Simulation summary

PBE+U gives Rh6EuGeSi3 in P-6m2, hexagonal a volume of 15.2 Å³/atom.
PBE+D3(BJ) predicts that W3SnS7Se in P3m1 has a volume of 18.7 Å³/atom.
PET-OMAD-S (machine-learned potential) gives Bi4Pb7Se13 in C2/m, monoclinic (ε_[100] = +1%, uniaxial) a volume of 28.6 Å³/atom. In the lab, unstrained Bi4Pb7Se13 (C2/m) shows a volume of 28.80 Å³/atom (300 K, diffraction).
DFT-PBEsol gives Al4AgPd in R-3m, rhombohedral (under an applied pressure of 7.5 GPa) a volume of 16.6 Å³/atom.
PET-OMat-S (machine-learned potential) gives Ni3IrGe2Si2 in Pm, monoclinic a volume of 13.6 Å³/atom.
DFT-r2SCAN gives Ti in Im-3m a volume of 17.2 Å³/atom. In experiments on it, the volume is 17.68 Å³/atom (298 K, diffraction).
RPBE gives Al5Ir in R-3c, rhombohedral (ε_biax = -0.8% in the (0001) plane) a volume of 15.2 Å³/atom.
CHGNet 0.3.0+D3(BJ) (machine-learned potential) predicts that Al3ScO6 in Cm, monoclinic (ε_biax = +0.5% in the (100) plane) has a volume of 9.7 Å³/atom.
DFT (LDA) predicts that Ge2Sb2Se5 in Cm has a volume of 25.0 Å³/atom.
PET-OMat-S (machine-learned potential) gives TiWO5 in Amm2 a volume of 13.4 Å³/atom.
DFT-PBE predicts that ScLiS2 in R-3m, rhombohedral (ε_biax = -3% in the (0001) plane) has a volume of 17.3 Å³/atom.
PET-OMAD-S (machine-learned potential) gives Ga2NAs in P-4m2, tetragonal a volume of 16.4 Å³/atom.
DFT-PBE gives Al6GaP7 in I-4m2, tetragonal a volume of 21.1 Å³/atom.
DFT-PBE gives TaCrO4 in Cmcm, orthorhombic a volume of 13.0 Å³/atom.
CHGNet 0.3.0 (machine-learned potential) predicts that VNbTiN3 in P3m1, trigonal (ε_biax = -1.6% in the (11-20) plane) has a volume of 9.7 Å³/atom.
DFT (LDA) gives GaCuO2 in P4mm, tetragonal a volume of 10.9 Å³/atom. In the lab, GaCuO2 (R-3m) shows a volume of 11.32 Å³/atom (diffraction).
SevenNet-l3i5 (machine-learned potential) predicts that ThO2 in Fm-3m (+1% biaxial strain in the (001) plane) has a volume of 15.0 Å³/atom. Experimentally, unstrained ThO2 (Fm-3m) has a volume of 14.63 Å³/atom (diffraction).
DFT-PBEsol predicts that Nb2RuNiSi2 in R-3m has a volume of 16.1 Å³/atom.
PBE+D3(BJ) gives orthorhombic tridymite (SiO2) in C2221 (+1.2% biaxial strain in the (001) plane) a volume of 13.6 Å³/atom. When unstrained SiO2 (C2221) is measured, the volume is 15.08 Å³/atom (diffraction).
DFT-PBE predicts that CrTmSi3 in P63/mmc, hexagonal has a volume of 16.2 Å³/atom.
DFT-PBEsol gives Ti2SrBaO6 in P4/mmm, tetragonal (remark: doubtful: the cells may differ in a second way, such as a distortion that only some of them made, so their differences needn't come from the stated change) a volume of 12.1 Å³/atom.
PET-MAD-S 1.6 (machine-learned potential) predicts that WSnO5 in I4mm, tetragonal has a volume of 18.4 Å³/atom.
DFT-r2SCAN gives rock-salt GeSe a volume of 22.1 Å³/atom. Measurements on GeSe (Pnma) find a volume of 22.57 Å³/atom (diffraction).
DFT-PBEsol gives HfZrN2 in P-6m2 a volume of 11.6 Å³/atom.
DFT-r2SCAN gives Mg3CuO4 in Pm-3m (-0.5% biaxial strain in the (001) plane) a volume of 9.2 Å³/atom.
DFT-PBE gives WCuO3 in Pm-3m, cubic a volume of 11.7 Å³/atom.
DFT (LDA) predicts that Tl2SbBi in P4/mmm (-1% uniaxial strain along [001]) has a volume of 28.6 Å³/atom.
DFT (LDA) gives Ti2LaNaO6 in P4/mmm, tetragonal a volume of 11.3 Å³/atom.
DFT-r2SCAN predicts that Ti4CN3 in Cmmm, orthorhombic (ε_biax = -1% in the (001) plane) has a volume of 9.5 Å³/atom.
DFT-r2SCAN gives LiInTaP3 in Ama2 a volume of 22.6 Å³/atom.
DFT-PBE gives LaCsCl4 in R-3m, rhombohedral (under an applied pressure of 6 GPa) a volume of 28.9 Å³/atom.
PET-OMat-S (machine-learned potential) gives RuNi2Si6 in P-3m1 a volume of 14.0 Å³/atom.